Task: estimate the MACE-MPA-0+D3(BJ) (machine-learned potential) result for CdHgOTe [P-4] (biaxially strained by +1.5% in the (001) plane).
Answer: average volume per atom 24.3 Å³ per atom

Task: estimate the r2SCAN+D4 result for C6H6S6 [P21/c] (uniaxial [010] strain of +0.8%).
Answer: average volume per atom 13.5 Å³ per atom
In the lab, unstrained C6H6S6 (P21/c) shows a volume of 14.51 Å³/atom (293 K, diffraction).

Task: estimate the HSE06 result for SrRuFeO6 [P-31c] (-3% biaxial strain in the (0001) plane).
Answer: average volume per atom 12.6 Å³ per atom

Task: estimate the BLYP result for TiRhCu2 [I4/mmm] (uniaxial [100] strain of -1.5%).
Answer: average volume per atom 14.0 Å³ per atom